r2SCAN predicts that the cesium copper fluoride CsCuF4 [I4/mcm] has a largest atomic moment of 1.07 μB, a magnetisation of 0.00 T and a lead of parallel spins over the best other order of -273 meV per magnetic atom.
PBE0 gives rubidium hexafluorohafnate (Rb2HfF6) [I4/m] a volume of 23.5 Å³/atom. When Rb2HfF6 (P-3m1) is measured, the volume is 17.43 Å³/atom (diffraction).
r2SCAN predicts that antiperovskite Mn3CuN [Pm-3m] has a shear modulus of 99 GPa and a Young's modulus of 237 GPa.
PBE gives ThPd intermetallic [Pnma] a volume of 24.6 Å³/atom. Experimentally, it has a volume of 24.25 Å³/atom (diffraction).
r²SCAN+rVV10 predicts that NiO2 [Pnnm] (no spin) has a bulk modulus of 248 GPa.
r2SCAN predicts that the lanthanum manganese vanadium oxide LaMn3V4O12 [Im-3] has a formation energy of -2.64 eV/atom.
PBE gives CsBi intermetallic [P2_1/c] a magnetic moment of 0.00 μB/atom.
PBE gives the thallium zinc iodide Tl2ZnI4 [P2_1] a formation energy of -0.66 eV/atom.
r²SCAN+U gives Ra2MnCl6 [R-3] a magnetic moment of 0.00 μB/atom.
r2SCAN gives the lithium silver selenide Li7Ag5Se6 [P-4m2] a formation energy of -0.87 eV/atom.
HSE06+D3 predicts that cuprous bromide (CuBr) [P6_3/mmc] has a volume of 22.5 Å³/atom. When CuBr (F-43m) is measured, the volume is 23.09 Å³/atom (diffraction).
r²SCAN+rVV10 gives half-Heusler TiPdSn [F-43m] a volume of 19.4 Å³/atom.